Simulation summary

CdZnSSe (space group R3m, no. 160) by ωB97X → calculated lowest direct bandgap 6.547 eV; vs measured: Cd0.5Zn0.5S0.5Se0.5 (wurtzite, P63mc): band gap 2.45 eV (film, 300 K, optical transmission)
SnSi6C7 (space group R3m) by mBJ → calculated lowest direct bandgap 2.994 eV
cinnabar-type mercury selenide, (11-20)-plane biaxial strain: +3% by mBEEF → calculated lowest direct bandgap 1.335 eV; vs measured: unstrained HgSe (F-43m): band gap 0.0 eV (zero-gap material)
CdInGaSe₂Te₂ (space group C2, no. 5), uniaxially strained by +2.4% along [001] by r²SCAN → calculated lowest direct bandgap 1.398 eV
Mg₅HgO₆ (space group P2/m, no. 10) by M06 → calculated lowest direct bandgap 4.089 eV
LaHBrI (space group R3m), on the lattice of LaFBrI by DD-PBE0 → calculated lowest direct bandgap 5.079 eV
C₂ClNO (space group P-1, no. 2), under 1.5 GPa by rVV10 → calculated lowest direct bandgap 2.893 eV
MgSnBr₆ (space group R-3, no. 148), (0001) plane strained biaxially by +3%, remaining dimensions unchanged by HISS+SOC → calculated lowest direct bandgap 2.655 eV, energy difference ΔE with respect to the unstrained lattice 6.469 meV per atom, average in-plane stress (σxx + σyy)/2 (tensile > 0) 1.093 GPa
Li2LuYSe4 (space group P2/m), on the lattice of Li2LaYSe4 by DD-PBE0 → calculated lowest direct bandgap 2.845 eV
Mg3Zn4Se7 (space group R3) by GGA-PBEsol → calculated lowest direct bandgap 1.751 eV
InSbGeTe4 (space group R3m) by HSE → calculated lowest direct bandgap 1.016 eV
Li₄AgCl₅ (space group R3m, no. 160), lattice parameters set to Li₄AgBr₅ values by r²SCAN+D3(BJ) → calculated lowest direct bandgap 3.073 eV
CsScHgBr₆ (space group P312, no. 149), under 1 GPa by GW (G₀W₀@r²SCAN) → calculated lowest direct bandgap 4.166 eV
LiScPtSi (space group F-43m), -2% biaxial strain in the (001) plane by LDA (VWN) → calculated lowest direct bandgap 1.599 eV
YWN₃ (space group P2₁/m, no. 11) by GGA-PBEsol → calculated lowest direct bandgap 1.320 eV
CdHfO₃ (cadmium hafnate) (space group R-3, no. 148) by B1WC → calculated lowest direct bandgap 4.543 eV
Sn₂PtS₃Se₃ (space group P3m1, no. 156), under 2 GPa by sX-LDA → calculated lowest direct bandgap 1.445 eV
Ba2YAlO5 (space group Imma) by GGA-PBEsol → calculated lowest direct bandgap 2.998 eV
ordered GaTe₀.₅S₀.₅ (space group P-3m1, no. 164), strained +6.75% in shear between [1-100] and [0001] by HSE06+D3 → calculated lowest direct bandgap 1.490 eV, energy difference ΔE with respect to the unstrained lattice 1.614 meV per atom, σ_shear 0.059 GPa
CaZnBr2 (space group R-3m) by GW (G₀W₀@HSE06) → calculated lowest direct bandgap 5.524 eV
HgZn3Se3Te (space group P3m1) by WC (remark: doubtful: the gap is so narrow that the bands may be crossed or inverted) → calculated lowest direct bandgap 0.081 eV
Zn₃AsBr₃ (space group Pm, no. 6) by DD-RSH-CAM → calculated lowest direct bandgap 2.925 eV
NaC (space group P-62m) by GGA-PBEsol → calculated lowest direct bandgap 3.122 eV
RaAuSeF (space group P4/nmm, no. 129), (110)-plane biaxial strain: -1% by B1WC → calculated lowest direct bandgap 1.105 eV
PbBrI (space group R-3m, no. 166), (0001)-plane biaxial strain: +2% by HSE06+D3 → calculated lowest direct bandgap 3.073 eV, energy difference ΔE with respect to the unstrained lattice 2.658 meV per atom, average in-plane stress (σxx + σyy)/2 (tensile > 0) 0.532 GPa
SrCa2P2 (space group P-3m1) by LDA → calculated lowest direct bandgap 1.784 eV
YNbO₄ (yttrium niobate) (space group I4₁/amd, no. 141), strained +4.5% in shear between [100] and [001] by B1WC → calculated lowest direct bandgap 5.535 eV; vs measured: unstrained YNbO4 (C2/c): band gap 4.4 eV (transmittance)
Mg₆GeO₈ (space group Fm-3m, no. 225), (001)-plane biaxial strain: -4.5% by r²SCAN0 → calculated lowest direct bandgap 7.692 eV
Ta₂O₅ (tantalum pentoxide) (space group Cmmm, no. 65), (100)-plane biaxial strain: +1.2% by HSE → calculated lowest direct bandgap 4.212 eV, energy difference ΔE with respect to the unstrained lattice 6.442 meV per atom, average in-plane stress (σxx + σyy)/2 (tensile > 0) 6.145 GPa; vs measured: unstrained Ta2O5 (Amm2): band gap 4.0 eV (powder, diffuse reflectance)
MgPbSeS (space group I4₁md, no. 109), lattice parameters set to MgCdSeS values by TASK → calculated lowest direct bandgap 1.429 eV
Ag₂InGaS₄ (space group I-4, no. 82) by RS-DDH+SOC → calculated lowest direct bandgap 1.872 eV
Zn₂AlBiO₆ (space group R3, no. 146), (11-20) plane strained biaxially by -3%, remaining dimensions unchanged by HSE → calculated lowest direct bandgap 2.747 eV